DFT results

Q: What does r²SCAN+rVV10, at 300 K with vibrations give for BaLa₂O₄ in Fd-3m, No. 227?
A: The vibrationally corrected r²SCAN volume at 300 K is 20.58 Å3/atom.

Task: estimate the r²SCAN, at 300 K with vibrations result for Ru2Rh in Cmcm.
Answer: vibrationally corrected r²SCAN volume at 300 K 13.65 Å3/atom

Q: What does r²SCAN, at 300 K with vibrations give for FeB-type HfSi in Pnma?
A: The vibrationally corrected r²SCAN volume at 300 K is 17.07 Å3/atom.
Experiment gives it a volume of 16.97 Å³/atom (diffraction).

Task: estimate the r²SCAN, at 300 K with vibrations result for CaHfN2 in R-3m.
Answer: vibrationally corrected r²SCAN volume at 300 K 13.14 Å3/atom

Q: What does r²SCAN, at 300 K with vibrations give for Y4TlS2 in Cmcm?
A: The vibrationally corrected r²SCAN volume at 300 K is 25.40 Å3/atom.

Task: estimate the r²SCAN, at 300 K with vibrations result for 413 MAX phase AlTi₄N₃.
Answer: vibrationally corrected r²SCAN volume at 300 K 11.37 Å3/atom
In the lab, it shows a volume of 11.33 Å³/atom (diffraction).

Task: estimate the r²SCAN, at 300 K with vibrations result for WC-type HfS in P-6m2, No. 187.
Answer: vibrationally corrected r²SCAN volume at 300 K 17.26 Å3/atom

Task: estimate the r²SCAN, at 300 K with vibrations result for Zn₂TiO₄ in P4₃22, No. 95.
Answer: vibrationally corrected r²SCAN volume at 300 K 10.90 Å3/atom
In the lab, Zn2TiO4 (P4322) shows a volume of 10.81 Å³/atom (diffraction).

Task: estimate the r²SCAN+rVV10, at 300 K with vibrations result for Rh3Tl2S2 in R-3m.
Answer: vibrationally corrected r²SCAN volume at 300 K 18.71 Å3/atom

Task: estimate the r²SCAN, at 300 K with vibrations result for Ti5NbO12 in C2/m.
Answer: vibrationally corrected r²SCAN volume at 300 K 10.80 Å3/atom

Q: What does r²SCAN, at 300 K with vibrations give for Hf₄BN₃ in Pm-3m, No. 221?
A: The vibrationally corrected r²SCAN volume at 300 K is 12.21 Å3/atom.

Task: estimate the r²SCAN, at 300 K with vibrations result for MgHf₃N₄ in Pm-3m, No. 221.
Answer: vibrationally corrected r²SCAN volume at 300 K 11.39 Å3/atom

Q: What does r²SCAN, at 300 K with vibrations give for TiRhSi in Pnma, No. 62?
A: The vibrationally corrected r²SCAN volume at 300 K is 14.46 Å3/atom.

Q: What does r²SCAN, at 300 K with vibrations give for 9R-BaMnO3 in R-3m?
A: The vibrationally corrected r²SCAN volume at 300 K is 13.06 Å3/atom.
Experimentally, BaMnO3 (R-3m) has a volume of 12.93 Å³/atom (diffraction).

Q: What does r²SCAN, at 300 K with vibrations give for La₂W₃O₁₂ in C2/c, No. 15?
A: The vibrationally corrected r²SCAN volume at 300 K is 15.35 Å3/atom.

Q: What does r²SCAN, at 300 K with vibrations give for monticellite (CaMgSiO4) in Pnma?
A: The vibrationally corrected r²SCAN volume at 300 K is 12.31 Å3/atom.
Experimentally, it has a volume of 12.20 Å³/atom (diffraction).

Task: estimate the r²SCAN, at 300 K with vibrations result for Zr₅N₆ in C2/m, No. 12.
Answer: vibrationally corrected r²SCAN volume at 300 K 13.02 Å3/atom

Task: estimate the r²SCAN, at 300 K with vibrations result for olivine-type Cd₂GeO₄.
Answer: vibrationally corrected r²SCAN volume at 300 K 13.89 Å3/atom
As measured, it has a volume of 13.54 Å³/atom (diffraction).

Task: estimate the r²SCAN, at 300 K with vibrations result for Ca₆SnO₈ in Fm-3m, No. 225.
Answer: vibrationally corrected r²SCAN volume at 300 K 14.58 Å3/atom

Q: What does r²SCAN, at 300 K with vibrations give for HfSiO₄ in I4₁/amd, No. 141?
A: The vibrationally corrected r²SCAN volume at 300 K is 10.85 Å3/atom.
In experiments on HfSiO4 (I41/amd), the volume is 10.73 Å³/atom (diffraction).

Q: What does r²SCAN, at 300 K with vibrations give for In₂TiO₅ in Pnma, No. 62?
A: The vibrationally corrected r²SCAN volume at 300 K is 12.02 Å3/atom.

Task: estimate the r²SCAN, at 300 K with vibrations result for Y3In2Ga3O12 in Ia-3d.
Answer: vibrationally corrected r²SCAN volume at 300 K 12.59 Å3/atom

Q: What does r²SCAN+rVV10, at 300 K with vibrations give for La3Se4 in I-43d?
A: The vibrationally corrected r²SCAN volume at 300 K is 26.92 Å3/atom.
In experiments on it, the volume is 26.56 Å³/atom (diffraction).

Task: estimate the r²SCAN+rVV10, at 300 K with vibrations result for InSnO₂ in R-3m, No. 166.
Answer: vibrationally corrected r²SCAN volume at 300 K 15.80 Å3/atom